[SevenNet-0 (machine-learned potential)] Ca₂SnSe₄ (space group Pbam): volume per atom = 27.0 Å^3/atom
[r2SCAN] InGa₄P₂As₃ (space group R3m): minimum optical phonon frequency ω_min at the Γ point (imaginary modes negative) = 43.61 cm^-1
[PET-OMat-S (machine-learned potential)] Na₃EuBi₂S₆ (space group C2/m): S-wave velocity of the polycrystalline material = 2.211 km/s, elastic Debye temperature θ_D = 252.0 K
[GLLB-SC] Ag₂CdGeS₄ (space group I4̄2m), [100] axis strained uniaxially by +2%: calculated bandgap = 1.53 eV; vs experimental value: unstrained Ag2CdGeS4 (Pna21): band gap = 2.32 eV (UV/vis/NIR diffuse reflectance)
[r2SCAN] MgBeZnSe₃ (space group P3m1), +1.2% [11̄00]/[0001] shear strain: total energy per atom referenced to zero strain = 0.202 meV per atom, shear stress component = 0.243 GPa
[r2SCAN+SOC] CuSe₂ (space group P6₃/mmc): density of electronic states g(E) within roughly 0.2 eV on either side of the Fermi level = 0.500 states/eV per atom
[HSEsol] Ca2HfTaSb4 (space group P2/m) (remark: without LO-TO splitting): top zone-centre optical mode = 218 cm^-1
[r2SCAN] SiSn (space group Pmma), +3.6% biaxial strain in the (001) plane: total energy per atom referenced to zero strain = 22.09 meV per atom, average in-plane stress (tensile positive) = 3.485 GPa